{"formula": "cubic K₃TaTe₄", "sg": "#217", "case": "(110)-oriented surface", "xc": "r2SCAN+rVV10", "surface energy [J m⁻²]": 0.28}
{"formula": "rhombohedral PtTe", "sg": "#166", "xc": "r2SCAN+rVV10", "average volume per atom [Å3/atom]": 22.9, "experiment": "volume 22.65 Å³/atom (diffraction)"}
{"formula": "CaScAl3O7", "sg": "Cc", "xc": "hybrid DFT (HSE06)", "E_f [eV/atom]": -3.25}
{"formula": "hexagonal Mn₃SnSb₂", "sg": "#194", "xc": "DFT (r2SCAN)", "E_f [eV/atom]": -0.16}
{"formula": "orthorhombic Pd₆B", "sg": "#70", "xc": "DFT (r2SCAN)", "remark": "−0.40 eV on another face", "hydrogen adsorption energy minus oxygen adsorption energy with the r2SCAN meta-GGA functional [eV]": -1.83}
{"formula": "tetragonal BaMgIn", "sg": "#129", "xc": "DFT (r2SCAN)", "B0 [GPa]": 27}
{"formula": "Ti4Co9Al3", "sg": "P4/mmm", "xc": "DFT (r2SCAN)", "E_f [eV/atom]": -0.48}
{"formula": "monoclinic BiAlO₃", "sg": "#14", "xc": "a learned potential, on slabs that it relaxed and DFT didn't", "mean surface energy γ of the equilibrium morphology (slabs relaxed by ML force field, not by DFT) [J m⁻²]": 0.63, "surface area share of the dominant form in the equilibrium morphology (slabs relaxed by ML potential, not DFT) [%]": 41, "equilibrium morphology flatness from MLFF-optimised slabs without DFT re-optimisation": 1.2, "elongation of the equilibrium crystal shape from slabs relaxed with a machine-learned potential rather than DFT": 1.57, "Wulff shape sphericity (MLIP-relaxed slabs, no DFT relaxation)": 0.86}
{"formula": "monoclinic Cu₅ZnRuV₆O₂₃", "sg": "#4", "xc": "r2SCAN+U+rVV10", "B0 [GPa]": 79}
{"formula": "tetragonal Li₂MgHfO₄", "sg": "#119", "case": "neutral oxygen vacancy defect (Vac_O)", "xc": "DFT (r2SCAN)", "vacancy-induced Δμ_tot [μB]": 0.00}
{"formula": "triclinic Ni₁₃MnO₁₄", "sg": "#2", "case": "neutral nickel vacancy defect (Vac_Ni), Ni-rich", "xc": "r2SCAN+U", "E_form [eV]": 1.54}
{"formula": "tetragonal Y₅Ru₂Sb", "sg": "#140", "xc": "DFT (r2SCAN)", "B0 [GPa]": 65}
{"formula": "monoclinic Mn₂Fe₃Sb₄", "sg": "#12", "xc": "DFT (r2SCAN)", "shear modulus of elasticity [GPa]": 31, "E-modulus [GPa]": 77}
{"formula": "Y₃Sc₂Ga₃O₁₂ garnet", "xc": "DFT (PBEsol)", "B0 [GPa]": 161}
{"formula": "GeMo2O6", "sg": "Pbcn", "xc": "DFT (r2SCAN)", "B0 [GPa]": 251}
{"formula": "rhombohedral strontium orthoborate", "sg": "#167", "xc": "PBEsol, at the ground state's structure", "estimated EC − E_5d(Ce³⁺) [eV]": 0.91}